PBEsol run on Al4N3Sb (#156), 2 GPa finished: cell volume per atom = 14 Å^3/atom
SevenNet-0 (machine-learned potential) run on wurtzite indium nitride (#186) finished: bulk elastic modulus = 114 GPa [measured: bulk modulus 125 GPa (wurtzite, X-ray diffraction)]
EAM (force field) run on TiAl2 (Cmmm) (remark: without LO-TO splitting) finished: ω_max(Γ) = 399 cm-1
HSE03 run on PbSb2Te4, sheet finished: calculated electronic band gap = 1.0 eV
PBEsol run on hexagonal dicobalt germanide (#194), 4.5 GPa finished: density of states within about 0.2 eV of the Fermi energy = 0.986 states/eV per atom
PET-OMAD-S (machine-learned potential) run on WNbSi4 (Cmme) finished: G_Hill = 135.2 GPa, polycrystalline Young's modulus (Hill) = 326.2 GPa, Poisson's ratio (Hill) = 0.206, polycrystalline longitudinal sound velocity = 6.862 km/s, shear sound speed (polycrystalline) = 4.175 km/s, Debye temperature (elastic) = 571.3 K
PBEsol run on WMo3N4 (#187) finished: bulk elastic modulus = 384 GPa
PBEsol run on NaLiAg2Se2 (#99) (remark: without LO-TO splitting) finished: ω_max(Γ) = 207 cm-1
PW91 run on tin monoselenide (#225), lattice fixed to that of PbSe finished: G_Hill = 24.55 GPa, polycrystalline Young's modulus (Hill) = 59.91 GPa, C11 = 90.54 GPa, C12 = 8.23 GPa, C44 = 17.14 GPa, Poisson's ratio (Hill) = 0.220 [measured: unstrained SnSe (Pnma): shear modulus 9.7 GPa (ultrasonic pulse echo); unstrained SnSe (α, Pnma): Young's modulus 39 GPa, Poisson's ratio 0.22]
PBEsol run on Ge2SiN4 (#74), applied [001]–[100] shear of +1.8% (remark: doubtful) finished: harmonic average of the effective mass of holes over crystal directions = 0.924 m_0
PBE run on LuBi2O4Br (#123), lattice fixed to that of NdBi2O4Br finished: average nearest-neighbor distance = 2.455 Å, average distance from the Lu site to its 8 nearest neighbors = 2.390 Å
TPSS run on InAl2PAs2 (#119), 2 GPa finished: harmonic average of the effective mass of holes over crystal directions = 0.232 m_0
PBE+D3(BJ) run on WMoSSe3 (#156), (0001) in-plane biaxial strain of -1% finished: out-of-plane strain ε⊥ for the (0001) orientation = 0.393 %
PBE run on Bi2FeAlO6 (#148), (0001) in-plane biaxial strain of -1% finished: net magnetization = 0.5 μB/atom
LDA run on rock-salt calcium sulfide (#225) finished: cell volume per atom = 22 Å^3/atom [measured: volume 23.03 Å³/atom (diffraction)]
PBE run on BaSrTi2O6 (Pmm2), at 3 GPa (remark: doubtful) finished: harmonic average of the effective mass of holes over crystal directions = 1.173 m_0